CoSe₂ (Pnma) was studied in derived from a Pourbaix diagram (r²SCAN, with tabulated energies of ions and oxides), where its maximum aqueous decomposition free energy per cobalt atom between −0.2 and 0.2 V at pH 0 equals 0.74 eV.

Within derived from a Pourbaix diagram (r²SCAN, with tabulated energies of ions and oxides), marcasite-type CoTe₂ is found to have a maximum aqueous decomposition free energy per cobalt atom between −0.2 and 0.2 V at pH 0 of 0.89 eV.